Task: estimate the r²SCAN+rVV10 result for triclinic C7H10N2O2 [P-1, triclinic].
Answer: volume per atom 8.1 A^3/atom
As measured, C7H10N2O2 (P-1) has a volume of 8.66 Å³/atom (150 K, diffraction).